DFT results

* titanium nickel silicide (TiNiSi$_{2}$) [No. 31], (100) facet, 5.7 Å film: DFT (LDA) surface energy 1.84 J/m2
* SnGeSi4 [Imm2], (100) surface, 8.1 Å film, hydrogen-capped: revPBE ionization energy 4.43 eV
* GaAl2P3 [Imm2], (010) surface, 11.6 Å film: DFT (LDA) electron affinity 4.43 eV
* K$_{3}$Cl$_{2}$Br [No. 71], (001) facet, 20.7 Å film: PBE+D3(BJ) electron affinity 0.68 eV
* Mg$_{4}$AsCl$_{5}$ [No. 157], Cl-site Te (site 2 of 2), 1 in 15: PBE+D3(BJ) (remark: doubtful: it includes the strain energy of another functional's geometry) substitution energy 3.29 eV
* NaLiTaNbO6 [R3]: SevenNet-0 (machine-learned potential) volume 11.8 Å³/atom
* GeSi$_{5}$ [No. 10], neutral Si vacancy (site 3 of 5), 24-atom cell, Si-rich: MACE-MPA-0 (machine-learned potential) (remark: doubtful: the cell, or its vacuum, may be too small for this result) formation energy 2.86 eV
* Sc$_{3}$GaB$_{5}$Al$_{3}$N$_{12}$ [No. 157]: DFT (PBEsol) formation energy -0.92 eV/atom
* rutile TiO$_{2}$: DFT (PBE) computed smallest direct gap 1.911 eV; vs expt.: smallest direct gap = 3.2 eV (rutile)
* Sc4GaN5 [C2/m]: DFT (PBEsol) volume 10.8 Å³/atom
* titanium tungsten silicide (TiWSi$_{4}$) [No. 22], neutral Ti vacancy, 36-atom cell, from the pure elements: PET-MAD-S 1.6 (machine-learned potential) formation energy 3.28 eV
* sodium yttrium fluoride (NaYF$_{4}$) [No. 166]: HSEsol computed widest gap near the Fermi level 8.725 eV, computed gap between filled and empty levels 8.725 eV
* Si$_{3}$C [No. 44], (110) facet, 9.7 Å film: DFT (r2SCAN) density of states within about 0.2 eV of the Fermi level 0.149 states/eV per atom
* wurtzite ZnO [P63mc], N substituting for O, 6.25% N: DFT (PBEsol) lattice constant a 3.224 Å, lattice constant c 5.230 Å, mean distance from the doped site to its 4 nearest neighbours 1.926 Å, change in volume per atom -0.122 %
* TaGeSi [No. 5], (001) facet, 6.7 Å film: DFT (PBE) work function 4.26 eV
* scandium indium oxide (ScInO$_{3}$) [No. 148]: DFT (PBE) lowest optical phonon at the zone centre (negative if imaginary) 132.4 cm⁻¹
* Cu$_{2}$ClBr [No. 26]: SevenNet-0 (machine-learned potential) lowest optical phonon at the zone centre (negative if imaginary) 37.28 cm⁻¹
* PbSn2SSe2 [P-3m1], (10-10) surface, 10.9 Å film: DFT (PBEsol) surface energy 0.42 J/m2
* hexagonal close-packed Pt, substitutional Ru impurity, 1 in 36: DFT (PBEsol) (remark: doubtful) density of states within about 0.4 eV of the Fermi level 1.575 states/eV per atom
* GeSb2Te4 [R3m], sheet, 1 layer: HSEsol computed smallest direct gap 0.714 eV
* B$_{3}$N$_{2}$P [No. 8], neutral N vacancy (site 3 of 4), 36-atom cell: DFT (PBEsol) mean outward shift of the defect site's first shell of neighbours -0.348 Å, largest shift of a host atom 1.510 Å
* indium antimonide (InSb), (110) facet, 4.7 Å film: DFT (PBEsol) (remark: doubtful: it includes the strain energy of another functional's geometry) surface energy 0.41 J/m2
* Y$_{2}$C$_{2}$IBr, 2D sheet: DFT (PBE) (remark: doubtful) work function 4.54 eV
* Fe3Co2Ni [P4/mmm], (110) surface, 6.1 Å film: DFT (PBE) surface energy 2.07 J/m2
* wurtzite MgS [No. 186], (10$\bar{1}$0) facet, 13.9 Å film: WC (remark: doubtful: it includes the strain energy of another functional's geometry) surface energy 0.65 J/m2
* PtTe [R-3m], (10-11) surface, 6.8 Å film: PW91 work function 4.24 eV
* Mo$_{2}$Se$_{3}$Te [No. 8]: DFT (PBE) (remark: doubtful: it includes the strain energy of another functional's geometry) formation energy -0.54 eV/atom
* vanadium molybdenum oxide (VMoO$_{5}$) [No. 85], 2D sheet, 2 layers: rVV10 work function 6.04 eV
* barium iron phosphide (BaFe$_{2}$P$_{2}$) [No. 139]: PET-OMat-S (machine-learned potential) volume 18.1 Å³/atom; vs expt.: volume = 18.35 Å³/atom (diffraction)
* NaCoF4 [Cmmm], O substituting for F (next to 1 Co), 6.25% O: DFT (PBEsol) net spin moment of the cell 15 μB, largest spin moment on one atom 2.740 μB
* In [No. 194], (10$\bar{1}$0) facet, 5.7 Å film: DFT (r2SCAN) (remark: doubtful: it includes the strain energy of another functional's geometry) surface energy 0.34 J/m2; vs expt.: In (phase not stated): mean surface energy = 0.674 J/m² (high temperature, printed temperature unit doubtful)
* B$_{2}$TaNbO$_{8}$ [No. 119], Ta-site W, 1 in 4: DFT (PBE) net spin moment of the cell 0.998 μB, largest spin moment on one atom 0.639 μB